Computed values

compound & symmetry & case & theory & remark & result & experimental value \\
\hline
delafossite copper indium oxide & R-3m, No. 166 & - & r2SCAN meta-GGA & doubtful & reciprocal of the direction-averaged inverse hole effective mass 3.233 m_0 & - \\
GaAl$_2$PAs$_2$ & I-4m2, No. 119 & - & PW91 & - & reciprocal of the direction-averaged inverse hole effective mass 0.222 m_0 & - \\
gallium(III) phosphide (GaP) & - & (001)-plane biaxial strain: +2.4% & PBE+D3(BJ) & - & reciprocal of the direction-averaged inverse hole effective mass 0.186 m_0; strain-induced change in total energy 9.717 meV/atom; average of the two in-plane principal stresses (tension taken as positive) 3.064 GPa & unstrained GaP (F-43m): hole mass = 0.5 m_e (mean value) \\
NaTlO$_2$ & R-3m, No. 166 & at p = 3 GPa & MS2 & - & reciprocal of the direction-averaged inverse hole effective mass 1.074 m_0 & - \\
anatase titania & I4$_1$/amd, No. 141 & at p = 7.5 GPa & revPBE & - & reciprocal of the direction-averaged inverse hole effective mass 1.430 m_0 & TiO2 (anatase, I41/amd) at ambient pressure: hole mass = 0.8 m_e \\
hexagonal zinc sulphide & - & - & DFT (PBEsol) & - & reciprocal of the direction-averaged inverse hole effective mass 0.438 m_0; Hill shear modulus 33.78 GPa; modulus of elasticity (Hill average) 88.65 GPa; second-order elastic constant C$_{11}$ 126.4 GPa; second-order elastic constant C$_{12}$ 59.89 GPa & hole mass = 0.49 m_e (in the basal plane, top), shear modulus = 33.3 GPa (single crystal), Young's modulus = 87.3 GPa (single crystal), C11 = 122 GPa (single crystal, ultrasonic), C12 = 59 GPa (single crystal, ultrasonic) \\
HfSiS4 & I41/amd & - & r2SCAN meta-GGA & - & reciprocal of the direction-averaged inverse hole effective mass 0.963 m_0 & - \\
rock-salt CaS & Fm-3m & -1.5% biaxial strain in the (001) plane & DFT (PBEsol) & - & reciprocal of the direction-averaged inverse hole effective mass 0.464 m_0; Hill shear modulus 44.39 GPa; modulus of elasticity (Hill average) 109.5 GPa; strain-induced change in total energy 5.180 meV/atom; average of the two in-plane principal stresses (tension taken as positive) -2.558 GPa & - \\
SnSi$_3$C$_4$ & P-43m, No. 215 & - & DFT (PBEsol) & - & reciprocal of the direction-averaged inverse hole effective mass 0.598 m_0; Hill shear modulus 147.7 GPa; modulus of elasticity (Hill average) 354.3 GPa; highest Γ-point phonon frequency of the simulation cell 781.9 cm-1; mixing energy relative to SiC and SnC in the F-43m structure 87.70 meV/atom; isotropic Poisson ratio (VRH) 0.199 & - \\
GaAlP$_2$ & P-4m2, No. 115 & (110)-plane biaxial strain: +2.4% & DFT (PBE) & - & reciprocal of the direction-averaged inverse hole effective mass 0.264 m_0 & - \\
rock-salt CsF & Fm-3m & at 2 GPa & DFT (PBEsol) & - & reciprocal of the direction-averaged inverse hole effective mass 1.608 m_0; Hill shear modulus 12.07 GPa; modulus of elasticity (Hill average) 32.59 GPa; second-order elastic constant C$_{11}$ 72.43 GPa; second-order elastic constant C$_{12}$ 18.06 GPa & CsF (NaCl structure, Fm-3m) at ambient pressure: shear modulus = 9.61 GPa (polycrystal, 298 K, Voigt-Reuss-Hill average of single-crystal constants, from single-crystal elastic constants), Young's modulus = 25.41 GPa (polycrystal, 298 K, Voigt-Reuss-Hill average of single-crystal constants, from single-crystal elastic constants), C11 = 44.06 GPa (single crystal, 298 K, adiabatic, ultrasonic), C12 = 13.8 GPa \\
lucabindiite (KAs$_4$O$_6$Cl) & - & - & DFT (PBEsol) & doubtful & reciprocal of the direction-averaged inverse hole effective mass 1.304 m_0 & - \\
cubic boron arsenide & F-43m, No. 216 & - & GFN1-xTB (tight binding) & - & reciprocal of the direction-averaged inverse hole effective mass 0.203 m_0 & - \\
ScGaN$_2$ & P3m1, No. 156 & (0001)-plane biaxial strain: +1% & DFT (PBE) & doubtful & reciprocal of the direction-averaged inverse hole effective mass 1.498 m_0 & - \\
α-quartz beryllium fluoride & - & - & r2SCAN meta-GGA & doubtful & reciprocal of the direction-averaged inverse hole effective mass 6.238 m_0 & - \\
antifluorite lithium selenide & Fm-3m, No. 225 & at p = 6 GPa & PBE+D3 & - & reciprocal of the direction-averaged inverse hole effective mass 0.528 m_0 & - \\
Ca$_4$Se$_3$S & Pm-3m, No. 221 & - & DFT (PBE) & - & reciprocal of the direction-averaged inverse hole effective mass 0.415 m_0; mixing energy relative to CaS and CaSe in the Fm-3m structure 12.18 meV/atom & - \\
3C-SiC & F-43m & -3.6% biaxial strain in the (001) plane, other dimensions held & revTPSS & - & reciprocal of the direction-averaged inverse hole effective mass 0.536 m_0; strain-induced change in total energy 47.76 meV/atom; average of the two in-plane principal stresses (tension taken as positive) -21.98 GPa & unstrained SiC (3C, F-43m): hole mass = 0.45 m_e \\
GaAl$_2$N$_3$ & I4/mmm, No. 139 & (100)-plane biaxial strain: -2.25% & DFT-LDA & doubtful & reciprocal of the direction-averaged inverse hole effective mass 0.687 m_0 & - \\
Cd3STe2 & I-4m2 & - & DFT (PBEsol) & - & reciprocal of the direction-averaged inverse hole effective mass 0.147 m_0 & - \\
RbO & P6$_3$/mmc, No. 194 & - & revPBE+D3 & doubtful: it relaxed to a cell whose proportions differ from the given one's by over 8% & reciprocal of the direction-averaged inverse hole effective mass 2.529 m_0 & - \\
aluminum nitride (AlN) & - & (10-10)-plane biaxial strain: -0.5% & PBE+D4 & - & reciprocal of the direction-averaged inverse hole effective mass 0.673 m_0; strain-induced change in total energy 0.695 meV/atom; average of the two in-plane principal stresses (tension taken as positive) -2.035 GPa & - \\
cesium bromide (CsBr) & Fm-3m, No. 225 & lattice parameters set to CsI values & DFT-LDA & doubtful & reciprocal of the direction-averaged inverse hole effective mass 1.799 m_0 & - \\
Pb2SSe & P3m1 & - & revPBE & - & reciprocal of the direction-averaged inverse hole effective mass 0.422 m_0; Hill shear modulus 18.77 GPa; modulus of elasticity (Hill average) 46.23 GPa; second-order elastic constant C$_{11}$ 57.62 GPa; second-order elastic constant C$_{12}$ 24.16 GPa & - \\